Simulation summary

Cu2SiS3 (Imm2) by r²SCAN0 (remark: doubtful: it includes the strain energy of another functional's geometry) -> energy relative to the ordered Cc structure 15.32 meV/atom
trigonal Sn₄CuPd₂Co (P3m1), in the CoAu₂CuSn₄ lattice by r²SCAN+rVV10 -> DOS within ~0.2 eV of EF 0.567 states/eV per atom
TiRu2Si (Fm-3m), +1% uniaxial strain along [110] by LAK -> calculated Eg 0.2 eV [measured: unstrained TiRu2Si (Fm-3m): band gap = 0.24 eV (polycrystal)]
tetragonal Al₂MnTa (P4/mmm) by HSEsol (remark: doubtful: it relaxed to a cell whose proportions differ from the given one's by over 8%) -> elastic stiffness constant C13 66.31 GPa, elastic stiffness constant C33 187.2 GPa, elastic stiffness constant C44 114.1 GPa, maximum local spin moment 3.660 Bohr magnetons, isotropic Poisson ratio (VRH) 0.234, isotropic aggregate VP 5.305 km s⁻¹